scandium monotelluride (ScTe) (#194), at 3 GPa / HSE06 / calculated band gap 0.00 eV
Cs2HfCl2I4 (#12) / r²SCAN (remark: doubtful) / hole mass (harmonic mean over directions) 1.480 m_e
La4Ga2Al4SnGe (#44) / HSE06 / calculated band gap 0.00 eV
TiNbP2 (P-3m1), on the lattice of TiWP2 / r²SCAN (remark: doubtful) / resistivity times mean free path, ρλ (mean over directions) 12.60 10⁻¹⁶ Ω m²
V2SiSb3 (P-4m2), on the lattice of Ti2SiSb3 / r²SCAN / density of states within about 0.2 eV of the Fermi level 0.519 states/eV per atom / Drude plasma energy (mean over directions) 2.416 eV / Drude plasma energy (in the basal plane) 2.630 eV / Drude plasma energy (along c) 1.917 eV / resistivity times mean free path, ρλ (mean over directions) 26.68 10⁻¹⁶ Ω m² / resistivity times mean free path, ρλ (in the basal plane) 22.05 10⁻¹⁶ Ω m²
YRhGe3 (#107) / OFR2 / volume 18.6 Å³/atom
AgGaGeSe4 (#82) / ωB97X / calculated smallest direct gap 6.507 eV; vs lab value: Ag0.5Ga0.5Ge0.5Se2 (alloy, I-42d): band gap = 2.01 eV (UV-Vis diffuse reflectance)
WC-type molybdenum phosphide / PET-MAD-S 1.6 (machine-learned potential) / volume 14.4 Å³/atom; vs lab value: volume = 14.35 Å³/atom (diffraction)